Computed values

Ca5Ru19P12 (space group P-62m, no. 189) by DFT-r2SCAN → average volume per atom 14.8 Å³ per atom
Sc2Sb (space group P4/nmm) by r²SCAN+rVV10 → average volume per atom 23.0 Å³ per atom; vs measured: volume 23.09 Å³/atom (293 K, diffraction)
BiCd15Se16 (space group Im-3m) by B3LYP → average volume per atom 24.7 Å³ per atom
Ag4HgGe2S7 (space group Cc, no. 9) by DFT-r2SCAN → average volume per atom 22.7 Å³ per atom; vs measured: volume 22.32 Å³/atom (diffraction)
AlSiCN (space group Pmc2_1, no. 26) by r²SCAN+rVV10 → average volume per atom 10.4 Å³ per atom
Nd5Rh8Sn15 (space group Pm, no. 6) by DFT-r2SCAN → average volume per atom 21.7 Å³ per atom
Na3AgSn2O6 (space group C2/m, no. 12) by DFT-HSE06 → average volume per atom 12.5 Å³ per atom
Cs4InBi3 (space group P2_1/c, no. 14), spin-restricted by r²SCAN+rVV10 → average volume per atom 44.5 Å³ per atom
W3O8 (space group Pbam) by r²SCAN+U → average volume per atom 12.7 Å³ per atom
Re3Fe2Si3 (space group P63/mcm) by DFT-r2SCAN → average volume per atom 12.4 Å³ per atom
CaPd2As2 (space group I4/mmm) by DFT-r2SCAN → average volume per atom 18.9 Å³ per atom
NaTa3O8 (space group Ibam, no. 72) by DFT-r2SCAN → average volume per atom 11.0 Å³ per atom; vs measured: volume 11.05 Å³/atom (diffraction)